Calculations on NaMg15Zn15GaTe32 (space group P1) with HSEsol yield a mean atomic volume of 30.6 Å³ per atom.

With r²SCAN+rVV10, we obtain for TlNbF$_{6}$ (space group R$\bar{3}$) a mean atomic volume of 15.4 Å³ per atom.

With r2SCAN meta-GGA, we obtain for Tl4V2O7 (space group P-3m1) a mean atomic volume of 18.3 Å³ per atom. When Tl4V2O7 (P-3m1) is measured, the volume is 18.17 Å³/atom (293 K, diffraction).

With r²SCAN+rVV10, we obtain for Li$_{2}$BeGeSe$_{4}$ (space group Pmn2$_{1}$) a mean atomic volume of 21.3 Å³ per atom.

Calculations on Rb3Ni3In5 (space group P-6m2) with r²SCAN+rVV10 yield a mean atomic volume of 35.7 Å³ per atom.

With r2SCAN meta-GGA, we obtain for AcTa$_{3}$O$_{9}$ (space group Pnma) a mean atomic volume of 12.5 Å³ per atom.

Calculations on Lu$_{2}$Te$_{3}$ (space group Fddd) with r2SCAN meta-GGA yield a mean atomic volume of 33.3 Å³ per atom.

Calculations on ScPtAu$_{8}$ (space group P4/m) with r2SCAN meta-GGA yield a mean atomic volume of 17.4 Å³ per atom.

Calculations on half-Heusler HfPtGe (space group F$\bar{4}$3m) with r2SCAN meta-GGA yield a mean atomic volume of 19.3 Å³ per atom.

With r²SCAN+rVV10, we obtain for In3GaTe4 (space group P31m) a mean atomic volume of 34.4 Å³ per atom.

With r2SCAN meta-GGA, we obtain for ScSe (space group R3m) a mean atomic volume of 20.5 Å³ per atom. In experiments on ScSe (Fm-3m), the volume is 20.09 Å³/atom (diffraction).

With r²SCAN+rVV10, we obtain for ordered Na$_{0.5}$Li$_{0.5}$GeN (space group P6$_{3}$/mmc) a mean atomic volume of 13.0 Å³ per atom.

With r2SCAN meta-GGA, we obtain for ZrAl2Ge (space group I4/mmm) a mean atomic volume of 17.3 Å³ per atom.

Calculations on Cd$_{2}$Cr$_{3}$IrS$_{8}$ (space group P4$_{3}$32) with r2SCAN meta-GGA yield a mean atomic volume of 19.3 Å³ per atom.

Calculations on Lu$_{3}$AsSe$_{3}$ (space group I4$_{1}$32) with r2SCAN meta-GGA yield a mean atomic volume of 25.9 Å³ per atom.

With HSEsol, we obtain for Ag$_{15}$InAl$_{16}$Te$_{8}$S$_{24}$ (space group P1) a mean atomic volume of 22.9 Å³ per atom.